First-principles data

[r2SCAN+rVV10] intermetallic YPtNi (space group P-62m, hexagonal), (10-10) surface, slab thickness = 11.7 Å: work function Φ = 3.42 eV
[r2SCAN] ordered Sc0.25Ga0.5Al0.25N (space group P-4m2, tetragonal), neutral gallium monovacancy (VGa), 32-atom host supercell, chemical potentials taken from the elemental phases (remark: doubtful: the cell, or its vacuum, may be too small for this result): formation energy = 6.78 eV
[HSE12s] intermetallic Rh2NiIn3 (space group P-3m1, trigonal), (10-10) surface, slab thickness = 11.6 Å: work function Φ = 4.20 eV
[PBEsol] Sc6Ag5Bi (space group Immm) (remark: doubtful: it relaxed to a cell whose proportions differ from the given one's by over 8%): density of states within about 0.4 eV of the Fermi energy = 1.020 states/eV per atom
[r2SCAN] Ge2Si5 (space group C2/m, monoclinic): calculated smallest direct gap = 0.873 eV
[LDA] YLu2AlN (yttrium lutetium aluminum nitride) (space group P4/mmm, tetragonal): reflectance at 589 nm = 55.63 %, n at 589 nm = 4.523, optical extinction coefficient at a wavelength of 589 nm = 3.205, n at 193 nm = 1.248, optical extinction coefficient at a wavelength of 193 nm = 1.678
[LDA] CoGe (cobalt germanide) (space group Pnma, orthorhombic), (0 0 1) surface, slab thickness = 6.0 Å: calculated bandgap energy = 0.00 eV; vs experiment: bulk CoGe (P213): band gap = 0 eV (metallic, no gap)
[r2SCAN+D3(BJ)] AsH4NaO5 (space group P2_1/m, monoclinic), tin-on-arsenic substitution (SnAs), 1-in-4 replacement: total spin magnetic moment of the cell = 1 μ_B, maximum site-projected spin moment = 0.858 μ_B
[HSE06] VHf2NbC4 (vanadium hafnium niobium carbide) (space group P-1, triclinic), chlorine-on-carbon substitution (Cl_C) (next to 3 Hf, 1 Nb and 2 V), 1-in-16 replacement (remark: doubtful: it includes the strain energy of another functional's geometry): ΔE_sub = 0.07 eV
[HSE06] ordered Mg0.5Hg0.5Se (space group P2_1/m, monoclinic), cadmium-on-mercury substitution (CdHg), 1-in-8 replacement: ΔE_sub = -0.63 eV
[HSE06] Sr2Bi2O5 (space group P21/c), neutral Bi-on-Sr antisite, 36-atom cell, from the pure elements (remark: doubtful: it includes the strain energy of another functional's geometry): formation energy = 6.11 eV
[r2SCAN] intermetallic ScZr3Pd12 (space group P4/mmm, tetragonal), neutral zirconium monovacancy (VZr) (site 2 of 2), 32-atom simulation cell: density of states within about 0.4 eV of the Fermi energy = 0.494 states/eV per atom
[PBEsol] YCuP (yttrium copper phosphide), thin film exposing the (11-20) face, ~8 Å thick, indexed on the ordered crystal's axes, outermost Cu replaced by Au: density of states within about 0.2 eV of the Fermi energy = 0.549 states/eV per atom
[PBEsol] MnCo2PtNi4 (space group P-4m2): net magnetization = 1.07 Bohr magnetons per atom
[PBEsol] Sc3Hf2N4 (scandium hafnium nitride) (space group C2/m, monoclinic), (0 0 1) surface, slab thickness = 20.2 Å: γ_surf = 2.21 J m⁻²
[LDA] Y2Ni3Cu (space group P63/mmc), (10-10) surface, 13.2 Å film: density of states within about 0.2 eV of the Fermi energy = 0.676 states/eV per atom